Simulation summary

r²SCAN run on MgPb3Sn2Te6 (space group C2/m), at 4 GPa finished: average volume per atom = 30.2 Å3/atom
PBEsol run on Cd5STe4 (space group R3m), -1.6% strain applied along the [1-100] axis finished: average volume per atom = 32.0 Å3/atom
PET-MAD-S 1.6 (machine-learned potential) run on InB4PSb4 (space group I-4) finished: average volume per atom = 19.0 Å3/atom
vdW-DF-cx run on Zn3MoN4 (space group Pmn21), -2% biaxial strain in the (001) plane finished: average volume per atom = 11.9 Å3/atom; vs observed: unstrained Zn3MoN4 (Pmn21): volume = 12.33 Å³/atom (295 K, diffraction)
PET-OMat-S+D3(BJ) (machine-learned potential) run on Hf3SeS5 (space group R3) finished: average volume per atom = 22.1 Å3/atom
PBEsol run on RbN3 (space group P4/mmm) finished: average volume per atom = 19.2 Å3/atom
PBEsol run on SnGe (space group F-43m), (110) in-plane biaxial strain of -2.25% finished: average volume per atom = 27.7 Å3/atom
PBEsol run on MgLi2SnTe4 (space group I-4), at 2 GPa finished: average volume per atom = 30.0 Å3/atom
optB88-vdW run on In2S2Se (space group Immm) finished: average volume per atom = 25.2 Å3/atom
BLYP run on TlGaCl3F3 (space group P1) finished: average volume per atom = 21.7 Å3/atom
r2SCAN+SOC run on YPdZnGe2 (space group I-4m2) finished: average volume per atom = 18.0 Å3/atom
LDA run on LuNbO4 (space group I4_1/amd), at 6 GPa finished: average volume per atom = 12.9 Å3/atom
PBEsol run on Sr5MgO6 (space group C2/m), +3% biaxial strain in the (100) plane finished: average volume per atom = 16.2 Å3/atom
PBEsol run on Ta4CuIrAl4 (space group Amm2) finished: average volume per atom = 15.4 Å3/atom
HSE06+D3(BJ) run on Ta2Sn2S7Se (space group P3m1), +1.5% strain applied along the [11-20] axis finished: average volume per atom = 20.3 Å3/atom
PET-OMat-S (machine-learned potential) run on Ta2AuSi (space group P4/mmm) finished: average volume per atom = 16.4 Å3/atom
r²SCAN run on Sc6O (space group P-31m), at 1 GPa finished: average volume per atom = 20.7 Å3/atom
PET-OMat-S (machine-learned potential) run on MgSnN2 (space group I41/amd) finished: average volume per atom = 11.5 Å3/atom
vdW-DF-cx run on Ga3InN4 (space group R3m) finished: average volume per atom = 12.7 Å3/atom
PBEsol run on Al5N2PAs2 (space group R3m) finished: average volume per atom = 16.9 Å3/atom
LDA run on SrCa2Se3 (space group P-3m1) finished: average volume per atom = 25.8 Å3/atom
TM run on TiRu2Ge (space group Fm-3m) finished: average volume per atom = 13.7 Å3/atom
r2SCAN+SOC run on LiAsF6 (space group Fm-3m) finished: average volume per atom = 13.2 Å3/atom
HSE06 run on CaAuLi (space group Imm2) finished: average volume per atom = 22.5 Å3/atom
PBEsol run on LiCd2GaS4 (space group I-42m) finished: average volume per atom = 22.2 Å3/atom
LDA run on Mg2C3 (space group C2/m), (100) in-plane biaxial strain of +1.5% finished: average volume per atom = 10.6 Å3/atom
PET-OMat-S (machine-learned potential) run on InGa3N3As (space group Cm), (010) in-plane biaxial strain of +2% finished: average volume per atom = 15.6 Å3/atom
WC run on B2AsSb (space group R3m) finished: average volume per atom = 16.1 Å3/atom
SevenNet-0 (machine-learned potential) run on Ba3Tl2O5Se (space group P4/mmm) finished: average volume per atom = 21.4 Å3/atom
PBEsol run on Sr2TiAlO6 (space group Fm-3m) finished: average volume per atom = 11.3 Å3/atom
rSCAN run on NbRuP (space group F-43m) finished: average volume per atom = 16.3 Å3/atom
optB86b-vdW run on MgRh3B (space group P6_3/mmc) finished: average volume per atom = 13.3 Å3/atom